Simulation summary

6H-perovskite Ba₃LaRu₂O₉, Re_Ru, 1 in 4 by vdW-DF (remark: doubtful: the moment doesn't fit the electron count, so bands are partly filled on this k-mesh) -> cell spin magnetic moment 3.92 Bohr magnetons, largest on-site spin moment 0.960 Bohr magnetons
monoclinic ordered Sn₀.₂₅Ge₀.₂₅Si₀.₅O₂ [No. 6] by DFT (LDA) -> calculated width of the largest electronic gap close to E_F 2.342 eV, calculated energy gap between occupied and unoccupied states 2.342 eV
orthorhombic Mn-Co-Al compound Mn₂Co₃Al (0 1 0) [No. 65], 5.9 Å film by DFT (r2SCAN) (remark: doubtful) -> surface energy 2.69 J/m²
orthorhombic Ti-Mo compound TiMo₃ [No. 65], neutral V_Ti, 36-atom cell by hybrid DFT (HSE06) -> DOS within ~0.4 eV of E_F 0.594 states/eV per atom
tetragonal Ag₃AuGeSb₃ [No. 123] by PET-OMat-S (machine-learned potential) -> mean atomic volume 23.2 Å3/atom
hexagonal Ag-In compound Ag₂In [No. 189], Cd_In (site 1 of 2), 1 in 9 by GAM (remark: doubtful: the k-mesh, or the interpolation on it, may be too coarse) -> DOS within ~0.4 eV of E_F 0.251 states/eV per atom
GaAl4P2As3 [R3m] by hybrid DFT (HSE06) -> mean atomic volume 21.9 Å3/atom
Sc2C3N6 [R-3c], Ti substituting for Sc, 1 in 8 by DFT-PBEsol -> cell spin magnetic moment 1 Bohr magnetons, largest on-site spin moment 0.678 Bohr magnetons
orthorhombic Ga₃NP₂ (0 1 0) [No. 44], 16.4 Å film by HSEsol (remark: doubtful: it includes the strain energy of another functional's geometry) -> surface energy 0.97 J/m²
trigonal magnesium cadmium zinc sulfide (MgCd₂Zn₃S₆) [No. 157] by DFT-PBEsol -> electron effective mass m* 0.17 m₀
monoclinic ordered GaP₀.₆As₀.₄ [No. 8], Ge_As (site 2 of 2), 1 in 6 by hybrid DFT (HSE06) -> calculated width of the largest electronic gap close to E_F 1.729 eV, calculated energy gap between occupied and unoccupied states 0.000 eV; vs observed: undoped GaP0.6As0.4 (alloy, F-43m): band gap 2.1 eV (300 K)
monoclinic Ag-Cu compound Ag₄Cu₃ (0 0 1) [No. 12], 7.5 Å film by DFT (r2SCAN) -> surface energy 1.07 J/m²
tetragonal Mn-Rh-Ni compound Mn₂Rh₉Ni [No. 123], Co_Ni, 1 in 4 by DFT-PBEsol (remark: doubtful) -> DOS within ~0.4 eV of E_F 1.228 states/eV per atom, near-E_F spin polarization 26.13 %, cell spin magnetic moment 11.62 Bohr magnetons, largest on-site spin moment 2.663 Bohr magnetons
trigonal strontium magnesium arsenide (SrMg₂As₂) [No. 164], (112̄0) slab, 13.2 Å film by HISS -> E_vac − E_VBM 4.82 eV
tetragonal Mo-Ir compound MoIr₈ [No. 139] by DFT (r2SCAN) -> mean atomic volume 14.3 Å3/atom
tetragonal Sc-Ru-Ni compound Sc₅RuNi₂ [No. 140] by DFT (r2SCAN) -> DOS within ~0.4 eV of E_F 0.825 states/eV per atom